Cr$_{3}$Te in Fm$\bar{3}$m was studied in DFT-r2SCAN, where its magnetization M equals 0.79 μ_B/atom. MnFeBr$_{6}$ in R3 was studied in DFT-PBEsol, where its magnetization M equals 0.12 μ_B/atom. Mn$_{2}$CoAgSb$_{2}$ in R3m (uniaxially strained by -3% along [11$\bar{2}$0]) was studied in vdW-DF-C09, where its magnetization M equals 1.34 μ_B/atom. Within SCAN, TiPt$_{6}$Si$_{6}$ in P6/mmm (pressure: 10 GPa) is found to have a magnetization M of 0.06 μ_B/atom. Within DFT-HSE06, B1 neodymium monosulfide (uniaxially strained by -1.2% along [001]) is found to have a magnetization M of 1.55 μ_B/atom. Within PBE+D3(BJ), WReS$_{2}$Se$_{2}$ in P$\bar{6}$m2 is found to have a magnetization M of 0.08 μ_B/atom. RbTl2CrF6 in Fm-3m was studied in PBE+U, where its magnetization M equals 0.30 μ_B/atom. Within DFT-PBEsol, Fe$_{2}$PtPdNi$_{4}$ in Pmmm (lattice parameters set to Fe$_{2}$CoPdNi$_{4}$ values) is found to have a magnetization M of 1.13 μ_B/atom. Pd$_{2}$Ni$_{3}$ in R$\bar{3}$m was studied in DFT-PBE, where its magnetization M equals 0.53 μ_B/atom. In the lab, Mn3Ge (D0_22, I4/mmm) shows a saturation moment per atom of 0.23 μB (298 K, composition Mn3.4Ge). Within AM05, cubic Heusler Mn$_{3}$Ge in Fm$\bar{3}$m (remark: doubtful) is found to have a magnetization M of 0.27 μ_B/atom. Within DFT-PBE, divanadium pentasulfide (V$_{2}$S$_{5}$) in P2/m (pressure: 1.5 GPa) is found to have a magnetization M of 0.12 μ_B/atom. VWS2Se2 in P-6m2 (on the lattice of TaWS2Se2) was studied in vdW-DF, where its magnetization M equals 0.13 μ_B/atom. Within WC, Ba$_{2}$CrVS$_{6}$ in P$\bar{3}$m1 (lattice parameters set to Ba$_{2}$TiVS$_{6}$ values) is found to have a magnetization M of 0.26 μ_B/atom. vanadium dichloride (VCl$_{2}$) in C2/m ([010], [001] shear strain component = +4.5%) was studied in PBE+D3(BJ), where its magnetization M equals 0.00 μ_B/atom. VPtTe$_{4}$ in P2/m was studied in r²SCAN+rVV10, where its magnetization M equals 0.30 μ_B/atom. Ba$_{3}$SrNi$_{2}$O$_{6}$ in Cc was studied in DFT-r2SCAN, where its magnetization M equals 0.00 μ_B/atom. Within DFT-PBEsol, BaSrRu$_{2}$O$_{6}$ in Imm2 (uniaxially strained by -1.5% along [010]) is found to have a magnetization M of 0.33 μ_B/atom. Within DFT-PBE, RhCo in Fd$\bar{3}$m is found to have a magnetization M of 1.12 μ_B/atom. Within DFT-r2SCAN, Pt$_{2}$Fe$_{3}$ in I4/mmm is found to have a magnetization M of 1.91 μ_B/atom. Ba$_{3}$TaTi$_{2}$O$_{9}$ in P4/mmm ([100] axis strained by -4.5%, remaining dimensions unchanged) was studied in DFT-PBE, where its magnetization M equals 0.00 μ_B/atom. CoAgCu2 in Pmm2 (+0.8% uniaxial strain along [001]) was studied in DFT (LDA), where its magnetization M equals 0.36 μ_B/atom. Fe$_{5}$Co$_{2}$PtNi$_{2}$ in P4/mmm (pressure: 6 GPa) was studied in DFT-r2SCAN, where its magnetization M equals 2.06 μ_B/atom. Within DFT-PBEsol, MoCrGe$_{2}$S$_{2}$ in P2/m ((001)-plane biaxial strain: -3%) is found to have a magnetization M of 0.00 μ_B/atom. In the lab, unstrained FePt (P4/mmm) shows a net moment of 1.7 μB/atom. Within PW91, L10 iron platinum ((001)-plane biaxial strain: +0.5%) is found to have a magnetization M of 1.59 μ_B/atom. MnFePdPt in Pmm2 (on the lattice of MnFePdNi) was studied in DFT (LDA), where its magnetization M equals 1.08 μ_B/atom. Within MS2, spinel copper(II) gallate in Fd$\bar{3}$m (remark: not the ground state) is found to have a magnetization M of 0.00 μ_B/atom. FeCoB$_{2}$ in P2$_{1}$/m (uniaxially strained by +3% along [100]) was studied in r²SCAN+rVV10 (remark: doubtful), where its magnetization M equals 0.28 μ_B/atom. Within HSE03, spinel zinc chromite (antiferromagnetic order between adjacent (001) planes) is found to have a magnetization M of 0.00 μ_B/atom. PbNdZnTaO6 in F-43m was studied in B3LYP, where its magnetization M equals 0.30 μ_B/atom. Within DFT-PBEsol, LaFeO$_{2}$S in P4/mmm is found to have a magnetization M of 0.65 μ_B/atom. Within DFT-PBE, Li8VO6 in R-3 (+1.5% biaxial strain in the (0001) plane) is found to have a magnetization M of 0.07 μ_B/atom. Within DFT-PBE, IrCo$_{2}$Ag in P4/mmm (lattice parameters set to TaCo$_{2}$Ag values) is found to have a magnetization M of 1.18 μ_B/atom.